Computed values

AM05 run on BaTiO3 [Amm2] finished: calculated smallest direct gap = 2.685 eV; vs expt.: BaTiO3 (tetragonal, P4mm): smallest direct gap 3.05 eV (single crystal, 298 K, from k^2 extrapolation, optical absorption edge)
PET-OMat-S (machine-learned potential) run on VSi5C6 [P3m1] finished: heat of formation = -0.15 eV per atom
rev-vdW-DF2 run on PbCdS2 [Cm], on the lattice of PbCdSe2 finished: me* = 0.60 mₑ
SevenNet-l3i5 (machine-learned potential) run on LiPtGa2 [Fm-3m] finished: min. optical phonon freq. at Γ (imag. as negative) = 105.8 cm⁻¹
GFN1-xTB (tight binding) run on Ga5AlNAs5 [Pm] finished: atomic volume = 21.5 Å^3/atom
PET-MAD-S 1.6+D3(BJ) (machine-learned potential) run on TaNbN2 [Imm2] finished: VRH shear modulus G = 230.2 GPa, Young's modulus (Voigt–Reuss–Hill average) = 549.8 GPa, VRH Poisson's ratio = 0.194, longitudinal wave velocity of the polycrystalline aggregate = 7.204 km s⁻¹, polycrystalline transverse sound velocity = 4.439 km s⁻¹, Debye temperature from elastic constants = 661.2 K
PBE+D3(BJ) run on SnO2 (stannic oxide) [P63mc], +1.5% biaxial strain in the (0001) plane (remark: without LO-TO splitting) finished: highest-frequency Γ mode without LO–TO splitting = 520 cm⁻¹; vs expt.: unstrained SnO2 (rutile (cassiterite), P42/mnm): highest zone-centre phonon 773 cm⁻¹ (Raman)
DFT-PBEsol run on ScInN2 [P3m1], -1% biaxial strain in the (0001) plane (remark: without LO-TO splitting) finished: highest-frequency Γ mode without LO–TO splitting = 570 cm⁻¹
MS2 run on WMoO6, sheet finished: calculated smallest direct gap = 1.044 eV
DFT-PBEsol run on NaNbF3 [Pm-3m], at 12 GPa finished: density of states N(E) averaged over approximately EF ± 0.2 eV = 0.955 states/eV per atom
rigid-ion Morse (force field) run on MgZn2O3 [P3m1], -0.75% biaxial strain in the (10-10) plane finished: atomic volume = 11.7 Å^3/atom
DFT-PBEsol run on InGaAl2O6 [P-3m1] finished: compression modulus = 197 GPa
HSEsol run on PbSe (lead(II) selenide), two-dimensional crystal finished: calculated smallest direct gap = 2.631 eV
DFT-PBEsol run on InAlCdO4 [R3m] finished: heat of formation = -1.96 eV per atom
DFT-PBEsol run on wurtzite zinc(II) selenide, +1.5% biaxial strain in the (0001) plane finished: me* = 0.09 mₑ; vs expt.: unstrained ZnSe (phase not stated): electron mass 0.17 m_e (300 K, zincblende and wurtzite not distinguished)
MACE-MPA-0 (machine-learned potential) run on CoNi3Cu2Sn6 [P-3m1] finished: elastic stiffness c44 = 53.47 GPa
LDA (VWN) run on MoTe2 (molybdenum(IV) telluride) [Pa-3] finished: calculated band gap = 0.00 eV; vs expt.: MoTe2 (2H, P63/mmc): band gap 0.88 eV (300 K, infrared measurement at ambient conditions)
DFT-PBEsol run on La-123 (LaBCO), -2% biaxial strain in the (001) plane finished: density of states N(E) averaged over approximately EF ± 0.4 eV = 0.381 states/eV per atom
vdW-DF-cx run on SnPtS4 [P2/m], at 1 GPa finished: atomic volume = 19.6 Å^3/atom
DFT-r2SCAN run on TaGeSi [I4mm], -2% uniaxial strain along [110] finished: atomic volume = 15.1 Å^3/atom
rVV10 run on WMoSi4 [Cmme], +1% biaxial strain in the (010) plane finished: density of states N(E) averaged over approximately EF ± 0.4 eV = 0.122 states/eV per atom
MACE-MPA-0 (machine-learned potential) run on Pt3NiGeSi3 [Pm], -1.6% biaxial strain in the (001) plane finished: strain energy = 5.613 meV per atom, mean biaxial stress (tension positive) = -3.832 GPa
DFT-PBE run on Re3B [Cmcm], -1.6% uniaxial strain along [100] (remark: doubtful) finished: strain energy = 4.389 meV per atom
DFT-PBEsol run on Sr2ZrTiO6 [Fm-3m] finished: me* = 0.57 mₑ
SevenNet-l3i5 (machine-learned potential) run on Rb2ScAgCl6 [P4/mmm], +3% uniaxial strain along [110], other dimensions held finished: strain energy = 2.205 meV per atom, uniaxial normal stress (compression negative) = 0.749 GPa
TPSS run on K2PtH6 (potassium hexahydridoplatinate(IV)) [Fm-3m] finished: heat of formation = -0.35 eV per atom
DFT (LDA) run on Re6IrPd [P-6m2] finished: density of states N(E) averaged over approximately EF ± 0.2 eV = 0.491 states/eV per atom
DFT-PBEsol run on Li2TaNbO6 [P4/m] finished: me* = 0.44 mₑ
PBE+U run on BaCaZrTiO6 [F-43m] finished: atomic volume = 13.6 Å^3/atom
vdW-DF-C09 run on Ta2NbCN2 [Imm2], +1% biaxial strain in the (001) plane finished: density of states N(E) averaged over approximately EF ± 0.4 eV = 0.242 states/eV per atom
PBE+U run on Li4CrNi3O8 [R-3m] finished: heat of formation = -1.75 eV per atom
PET-MAD-S 1.6 (machine-learned potential) run on GeSb2Se4 [I-4m2] finished: min. optical phonon freq. at Γ (imag. as negative) = -141.4 cm⁻¹